Compound, Symmetry, Case, Functional, Remark, Result, expt.
SrGeCl, R-3m, -, GGA-PBEsol, -, B_0 18 GPa, -
Cd4HgS5, R3m, at 8 GPa, r2SCAN meta-GGA, without LO-TO splitting, highest optical phonon frequency at Γ 339 cm-1, -
AgAlO2, P63/mmc, "[0001] axis strained by +3%, remaining dimensions unchanged", HISS, -, calculated electronic band gap 3.26 eV, unstrained AgAlO2 (Pna21): band gap 2.8 eV (powder)
Au3Ag, I4/mmm, -, WC, -, cell volume per atom 17.0 Å^3/atom, -
GeBi4Te7, P-3m1, -3% biaxial strain in the (0001) plane, r2SCAN+rVV10, -, cell volume per atom 32.5 Å^3/atom, -
La2Se3, R-3c, -, SOGGA, -, lowest zone-center optical phonon frequency (negative if imaginary) 41.57 cm-1; ⟨ε_∞⟩ 7.041; n_∞ (orientational average) 2.654; Δn (n_e − n_o) -0.039, -
Zn3PCl3, Pm, -, r2SCAN meta-GGA, -, calculated density 3.281 g cm⁻³; avg. NN distance r_NN 2.320 Å; lattice constant a 6.432 Å; unit-cell edge length b 3.943 Å; lattice constant c 6.658 Å; conventional unit-cell parameter β 91.75 deg, -
LaTeF, P63/mmc, -, GGA-PBEsol, -, directionally averaged hole effective mass (harmonic mean) 0.365 m₀; arithmetic mean of the Voigt and Reuss shear moduli 41.05 GPa; aggregate Young's modulus Y (VRH) 104.2 GPa; elastic modulus C11 137.5 GPa; elastic modulus C12 65.02 GPa, -
Na3TeO3F3, R3, at a pressure of 3 GPa, HSE06 hybrid DFT, -, lowest zone-center optical phonon frequency (negative if imaginary) 134.6 cm-1, -
MgY4Se7, Cm, +3% uniaxial strain along [010], r2SCAN meta-GGA, "doubtful: the cells may differ in a second way, such as a distortion that only some of them made, so their differences needn't come from the stated change; without LO-TO splitting", highest optical phonon frequency at Γ 246 cm-1, -
TaAl, P21/m, -, DFT-LDA, doubtful: it includes the strain energy of another functional's geometry, formation energy -0.21 eV/atom, TaAl (phase not stated): formation enthalpy -19.2 kcal/mol (298 K)
bixbyite In2O3, Ia-3, -, HSE12s, -, calculated electronic band gap 2.91 eV, "band gap 2.72 eV (single crystal, indirect, optical absorption)"
RbBrF2, P63/mmc, biaxially strained by -2% in the (0001) plane, AM05, without LO-TO splitting, highest optical phonon frequency at Γ 509 cm-1, -
Ba3Sc2Cu2O5S2, I4/mmm, -0.75% uniaxial deformation along [001], GGA-PBEsol, -, lowest zone-center optical phonon frequency (negative if imaginary) 40.80 cm-1; ⟨ε_∞⟩ 6.070; n_∞ (orientational average) 2.464; Δn (n_e − n_o) -0.144, -
Y2SbTe, P4/mmm, -, TM, -, "density of states within about 0.2 eV of the Fermi energy 0.371 states/eV per atom; mean magnitude of the group velocity on the Fermi surface 7.285 10⁵ m/s; free-carrier plasma energy averaged over all directions 4.407 eV; intraband plasma frequency ω_p (E ∥ ab) 4.388 eV; ħω_p,c 4.447 eV; product of resistivity and electron mean free path, averaged over directions 19.58 10⁻¹⁶ Ω m²", -
Li3Tl, Fm-3m, at 1.5 GPa, SOGGA, -, lowest zone-center optical phonon frequency (negative if imaginary) 209.2 cm-1, -
TlMgYCl6, P312, -, HSE06 hybrid DFT, -, electron effective mass m* 1.02 m₀, -
Ba4AlGaTe8, Pm, -, r2SCAN meta-GGA, -, mean interatomic distance between aluminum and its 4 nearest neighbouring atoms 2.622 Å; mean interatomic distance between gallium and its 4 nearest neighbouring atoms 2.632 Å, -
wurtzite-derived Zn3MoN4, -, biaxially strained by -3% in the (001) plane, HSE06 hybrid DFT, -, calculated electronic band gap 3.21 eV, -
W2IrNi, P4/mmm, -, PET-OMat-S (machine-learned potential), -, formation energy -0.10 eV/atom, -
La2ZrInO, P4/mmm, -, HSE06 hybrid DFT, doubtful: it includes the strain energy of another functional's geometry, formation energy -1.32 eV/atom, -
L12 CrPd3, Pm-3m, -1.5% uniaxial deformation along [001], r2SCAN meta-GGA, -, calculated density 10.47 g cm⁻³; avg. NN distance r_NN 2.742 Å; d_min(Pd–first shell) 2.742 Å; maximum first-shell bond length around palladium 2.771 Å; mean transverse strain ε_trans 0.629 %, -
Mg4SSeTe2, P3m1, -, GGA-PBEsol, -, electron effective mass m* 0.21 m₀, -
BePbSb2, I-42d, "biaxially strained by +2% in the (100) plane, cell otherwise fixed", GGA-PBEsol, without LO-TO splitting, highest optical phonon frequency at Γ 454 cm-1, -
KTl2TaO4, Cm, -, r2SCAN meta-GGA, -, formation energy -2.01 eV/atom, -
PtAuAl2, Fm-3m, constrained to the PtPdAl2 lattice, GGA-PBEsol, -, density of states within about 0.2 eV of the Fermi energy 0.236 states/eV per atom; mean magnitude of the group velocity on the Fermi surface 11.58 10⁵ m/s, -
ScAlPAs, R3m, biaxially strained by -1% in the (11-20) plane, GGA-PBEsol, -, cell volume per atom 23.8 Å^3/atom, -
SrAgLaIn, P4mm, -, r2SCAN meta-GGA, doubtful, mean magnitude of the group velocity on the Fermi surface 3.144 10⁵ m/s, -
NbVO5, Pmn21, -, DD-r2SCANH, -, calculated electronic band gap 3.79 eV, -
CuPSe, Pmn21, -, MACE-MPA-0 (machine-learned potential), without LO-TO splitting, highest optical phonon frequency at Γ 301 cm-1, -
ScGe2SbSe2S3, Cm, -, optPBE-vdW, doubtful: the cell and its end members may not have kept one structure, formation energy referenced to the Cm phases of ScGe2SbSe5 and ScGe2SbS5 5.247 meV/atom, -
InGa2AsSb2, P3m1, biaxially strained by -1.5% in the (10-10) plane, GGA-PBEsol, -, calculated electronic band gap 0.00 eV, -